Cu2Al3 (P-3m1), (10-10) surface, 10.8 Å film by PBEsol+D3(BJ) => calculated band-gap energy 0.00 eV
Al2 C1 S1 (R3m) by HSEsol => calculated band-gap energy 1.68 eV
hexagonal La2O3 by GGA-PBEsol => calculated band-gap energy 3.78 eV; vs measured: band gap = 6.0 eV
C3 Nb1 Ta2 (P-3m1) by revPBE => calculated band-gap energy 0.00 eV
L10 FePd by RPBE => calculated band-gap energy 0.00 eV
cubic perovskite CsSrF3 by PBE0@PBE => calculated band-gap energy 9.08 eV
C49-TiSi2, (001) facet, 8.8 Å film by GGA-PBEsol => calculated band-gap energy 0.00 eV; vs measured: bulk TiSi2 (C49, Cmcm): band gap = 0 eV (metallic, no gap)
As1 Ga2 In2 N3 (Pm) by revPBE => calculated band-gap energy 0.00 eV
β-MoSi2 (P6222) by HSE06 hybrid DFT => calculated band-gap energy 0.57 eV
ordered Ga0.4Al0.6 (Immm) by DFT-LDA => calculated band-gap energy 0.00 eV
B1 S4 V1 (I-4), (100) facet, 5.1 Å film by GGA-PBEsol => calculated band-gap energy 0.43 eV
I1 La1 O1 (P4/nmm), nanosheet, 1 layer by r²SCAN+rVV10 => calculated band-gap energy 3.94 eV; vs measured: bulk I1 La1 O1 (P4/nmm): optical gap = 4.82 eV (powder, diffuse reflectance edge)
Ge1 S3 Sb1 Sc1 Se2 Sn1 (P3m1) by r2SCAN meta-GGA => calculated band-gap energy 0.70 eV
InGaP2N4O2 (P1) by HSE06@PBE => calculated band-gap energy 4.60 eV
Ca1 I6 La1 Na1 (P312) by HSE06@PBE (remark: doubtful) => calculated band-gap energy 6.08 eV
O2 Si1 (Pna21) by SCAN => calculated band-gap energy 6.11 eV; vs measured: O2 Si1 (amorphous, fused silica): band gap = 9.0 eV (298 K)